Calculated properties

AM05 predicts that monoclinic Si5C3 (space group Pm, #6) (+1% [100] uniaxial strain) has a near-Fermi-level density of states (DOS, window half-width ≈ 0.2 eV) of 0.138 states/eV per atom.
GW (G0W0@PBE) gives orthorhombic Ga2InP3 (space group Imm2, #44) a calculated E_gap of 2.07 eV.
GGA-PBEsol predicts that orthorhombic Ru2PbSrO6 (space group Amm2, #38) (+1.6% (001) biaxial strain) has a cell parameter a of 7.516 angstrom, a b-axis length of 3.269 angstrom, a lattice parameter c of 9.911 angstrom, a ρ of 8.088 g/cc, a mean nearest-neighbor separation of 2.101 angstrom and a minimum first-shell distance around Ru of 1.948 angstrom.
DFT-LDA predicts that In2GaP3 (space group Imm2) (+6.75% shear strain between [010] and [001]) (remark: without LO-TO splitting) has an ω_max(Γ) of 375 cm-1.
PBE+D2 gives B1 LiCl (+2.4% biaxial strain in (110), no Poisson relaxation) a CBM effective mass of 0.47 m₀.
r2SCAN+rVV10 gives a two-dimensional crystal of AlN a minimum optical phonon frequency ω_min at the Γ point (imaginary modes negative) of 440.0 cm-1.
GGA-PBE gives a two-dimensional crystal of WNbS4 (biaxial in-plane strain ε = +1.5%) a minimum optical phonon frequency ω_min at the Γ point (imaginary modes negative) of 126.2 cm-1.
GGA-PBEsol gives cubic perovskite TiBaO3 (+1% uniaxial deformation along [110], cell otherwise fixed) an energy relative to the unstrained structure of 1.328 meV/atom and a uniaxial stress (tension positive) of 3.297 GPa.
r²SCAN predicts that Li2AgBi (space group Cmcm) (remark: doubtful) has a minimum optical phonon frequency ω_min at the Γ point (imaginary modes negative) of 19.55 cm-1.
DFT-LDA gives trigonal CdPbSe2 (space group P3m1, #156) (fixed PbCdS2 cell) a mean nearest-neighbor separation of 2.583 angstrom and an average first-shell bond length around the Se site of 2.625 angstrom.
SCAN predicts that Hf3MoC2N2 (space group P4mm) (remark: doubtful: it includes the strain energy of another functional's geometry) has a formation energy from the elements of -1.13 eV per atom.
GGA-PBE gives tetragonal Al2PtNiRu (space group I4mm, #107) a mean atomic volume of 13.8 Å³/atom.
PBE+D3(BJ) predicts that trigonal Ga4TeSeS2 (space group P3m1, #156) (-0.8% (0001) biaxial strain) has an out-of-plane strain normal to (0001) of 0.516 %.
PBE+D3 predicts that δ-HAlO2 (space group Pmn21, #31) has a mean atomic volume of 7.1 Å³/atom. As measured, it has a volume of 7.05 Å³/atom (diffraction).
GGA-PBE predicts that a two-dimensional crystal of Pb3CaI8 (biaxial in-plane strain ε = +1.5%) has an energy relative to the unstrained structure of 1.647 meV/atom and an average in-plane stress (tensile positive) of 0.274 N/m.
PBE+D3 gives a two-dimensional crystal of GeS (uniaxial strain εxx = +1.5%, x ∥ shortest lattice vector) an ionisation energy of 5.10 eV.
HSE06@PBE gives ZnGePAs (space group I212121) (+1% uniaxial strain along [010]) a calculated direct gap Eg,dir of 1.249 eV.
r²SCAN predicts that hexagonal CdLa4OS6 (space group P63mc, #186) has a minimum optical phonon frequency ω_min at the Γ point (imaginary modes negative) of 38.69 cm-1.
GGA-PBE gives monoclinic Al5CuNi2IrCo (space group Pm, #6) a net spin moment of 0.03 μB per atom.
rev-vdW-DF2 gives monoclinic AlBN2 (space group Cm, #8) a CBM effective mass of 1.52 m₀.
EAM (force field) gives trigonal Ni2PtFe (space group P-3m1, #164) an incompressibility of 172 GPa.
GGA-PBE predicts that rhombohedral Al6NiSm2Ge4 (space group R-3m, #166) has a cell parameter a of 4.177 angstrom and a lattice parameter c of 51.73 angstrom.
GGA-PBE gives MgZn5O6 (space group Cm) a cell parameter a of 11.99 angstrom, a b-axis length of 3.294 angstrom, a lattice parameter c of 7.762 angstrom, a ρ of 5.005 g/cc, a mean nearest-neighbor separation of 1.997 angstrom and a conventional unit cell angle β of 104.6 degrees.
r²SCAN predicts that hexagonal BP (space group P-6m2, #187) has a mean atomic volume of 10.4 Å³/atom. In experiments on BP (F-43m), the volume is 11.77 Å³/atom (diffraction).
GGA-PBE gives rhombohedral ordered Mg0.5Hg0.5Se (space group R3m, #160) a mean atomic volume of 28.8 Å³/atom.
DFT-LDA gives rhombohedral Bi2Sc2Te3 (space group R-3m, #166) a mean atomic volume of 29.5 Å³/atom.
rSCAN predicts that MgInP2C2 (space group Pmm2) (remark: doubtful: it includes the strain energy of another functional's geometry) has a formation energy from the elements of 0.36 eV per atom.
GGA-PBEsol gives Zr2TlC (space group P63/mmc) (+1.5% biaxial strain in the (11-20) plane) an out-of-plane strain normal to (11-20) of -0.707 %.
GGA-PBEsol predicts that monoclinic Nb6CN5 (space group P2/m, #10) has a cell parameter a of 5.381 angstrom, a b-axis length of 3.101 angstrom, a lattice parameter c of 7.616 angstrom, a ρ of 8.355 g/cc, a mean nearest-neighbor separation of 2.178 angstrom and a conventional unit cell angle β of 90.02 degrees.
PBE+U gives rhombohedral Sn2ZnCuO6 (space group R3, #146) a net spin moment of 0.10 μB per atom.
GGA-PBE gives hexagonal-diamond Ge (+1% [11-20] uniaxial strain) an energy relative to the unstrained structure of 0.657 meV/atom and a uniaxial stress (tension positive) of 1.008 GPa.
GGA-PBEsol gives matlockite-type BaFBr (space group P4/nmm) (+2.4% uniaxial strain along [110]) an ε(0) of 9.5.